Calculations on cubic perovskite strontium cobaltite with r²SCAN+U yield a largest atomic moment of 2.46 μB, a magnetisation of 0.61 T and a size of the spin polarisation at Fermi level of 1 %. As measured, it has an ordered moment of 2.1 μB (cubic perovskite, polycrystal, for Co, electrochemical synthesis) and a saturation moment per atom of 0.5 μB (cubic perovskite).
With r²SCAN+rVV10, we obtain for europium cadmium antimonide (EuCd2Sb2) (No. 164) an elongation of the equilibrium shape of 1, a flatness of the equilibrium shape of 1.04, a mean surface energy of the equilibrium shape of 0.51 J/m², a formation energy of a 5 nm particle of -0.490 eV per atom and a share of the equilibrium shape on {0001} of 15 %.
Calculations on BaCe4Rh5 intermetallic (No. 63) with PBE yield a net moment of 0.00 μB/atom.
Calculations on GaAsO4 (P-421m) (gap: HSE06, wavelength: 589, thickness: 500) with r²SCAN+rVV10 with independent particles and HSE06's gap yield an electronic permittivity by independent particles of 3.91.
With PBEsol, we obtain for diamond C(111) (θ_H = ⅔ ML, θ_F = ⅓ ML) under an applied strain of −1.5% (remark: counted from the hydrogen-terminated face) an added surface stress of 0.0505 N/m.
With PBE, we obtain for Ba2EuPt2 intermetallic (No. 164) a theoretical band gap of 0.00 eV.
With r2SCAN, we obtain for thorium copper phosphide (ThCu2P2) (No. 129) an energy of formation of -0.68 eV/atom.
With r2SCAN, we obtain for TiOs2Ga2 intermetallic (No. 139) a volume of 14.2 Å³/atom.
Calculations on the (001) surface of CsWPt5Tl2 intermetallic (No. 123) (a different cut) with r²SCAN+rVV10 yield a surface energy of 0.71 J/m2.
With r²SCAN+rVV10, we obtain for K3BS3 (No. 14) a density of 2.10 g/cm³, an energy above competing phases of -112 meV/atom and a cohesive energy of 3.85 eV/atom.
With VASP (PBEsol with hybrid band edges), we obtain for Mg-doped (10^16.2 cm⁻³) cubic GaN alloyed with 20% cubic AlN, grown at 1400 °C under 10^0 bar of hydrogen with an anion share of 1 and then annealed at 800 °C (remark: hydrogen from H2 or its compound with the anion, whichever gives it the lower chemical potential) an acceptor level of 0.190 eV.
Calculations on SiHCl3 with r²SCAN-D4 yield a lattice energy of 39.6 kJ/mol and a density of 1.83 g/cm³.
With vdW-DF-cx, we obtain for Be4TeSe3 (I-42m) a volume of 18.4 Å³/atom.
With Golden-rule ionisation rates on PBE orbitals with energies corrected to HSE06, we obtain for 20 µm of 3C-AlN, doped to 2e15 cm⁻³ a holes' ionisation threshold of 5.32 eV.
Calculations on Pa9Sc intermetallic (No. 129) with PBEsol yield a theoretical band gap of 0.00 eV.
Calculations on Au5Sn intermetallic (No. 189) with r2SCAN yield a density of 16.58 g/cm³, an energy above competing phases of 41 meV/atom, a cohesive energy of 3.40 eV/atom and a states at Fermi level of 0.33 per eV per atom. In experiments on Au5Sn (ζ', R32), the density is 16300 kg/m³.
With r2SCAN, we obtain for barium ruthenium phosphide (BaRu2P2) (No. 139) a density of 6.69 g/cm³, a cohesive energy of 5.36 eV/atom and a states at Fermi level of 0.32 per eV per atom.
Calculations on 1T-titanium diselenide with r²SCAN+D4 yield a theoretical band gap of 0.00 eV. Experimentally, it has a band gap of 0.08 eV (1T, normal state (1x1x1), 300 K, ARPES).
With r²SCAN+rVV10, we obtain for thallium vanadium sulfide (No. 217) a volume of 26.4 Å³/atom. In the lab, it shows a volume of 26.41 Å³/atom (diffraction).
Calculations on PrPdCu4 intermetallic (No. 216) with r2SCAN yield a density of 9.19 g/cm³, an energy above competing phases of 37 meV/atom and a states at Fermi level of 0.62 per eV per atom.
Calculations on Sr3Sn4Se7 (P21/c) with the study of doping limits (r²SCAN+rVV10, against HSE06's band edges) yield a n-type doping limit below the conduction-band bottom of 0.15 eV.
Calculations on tetragonal sodium thiophosphate (No. 114) with r2SCAN yield an energy of formation of -1.06 eV/atom.
With r²SCAN+rVV10, we obtain for strontium tin fluoride (Sr2SnF6) (No. 129) a net moment of 0.00 μB/atom.
With HSE06, we obtain for La3Lu3Se7S2 (No. 11) a theoretical least direct gap of 2.56 eV.
Calculations on TaO(AsO4) (P4/n) with r2SCAN yield a volume of 12.4 Å³/atom.
Calculations on lead titanium oxide (Pb3TiO6) (No. 107) with rev-vdW-DF2 yield a volume of 15.2 Å³/atom.
Calculations on TiGeO3 (No. 148) with rev-vdW-DF2 yield a volume of 14.2 Å³/atom.
With HSE06, we obtain for BaSrTi2O6 (R3m) a theoretical band gap of 3.72 eV. In the lab, Ba0.5Sr0.5TiO3 (alloy, Pm-3m) shows an optical gap of 3.2 eV (film, spin-coated at 8000 rpm on Si, annealed at 850 C, Tauc plot from reflectance).
With VASP (PBEsol with hybrid band edges), we obtain for Ta-doped (10^20.61 cm⁻³) WSe2 alloyed with 35% WS2 and grown at 1100 °C with an anion share of 0.6 a log10 of the holes per cm³ of 20.61, a log10 of the solubility per cm³ of 20.76 and a supersaturation of -0.0988 eV.
Calculations on potassium aluminum telluride (KAlTe2) (No. 140) with HSE06 yield a theoretical band gap of 2.43 eV.
With PBE, we obtain for the (110) surface of LiPt2Sn intermetallic (No. 225) a work function of 4.32 eV.
With r²SCAN+rVV10, we obtain for rubidium potassium copper phosphide (RbKCuP) (No. 11) a volume of 26.8 Å³/atom.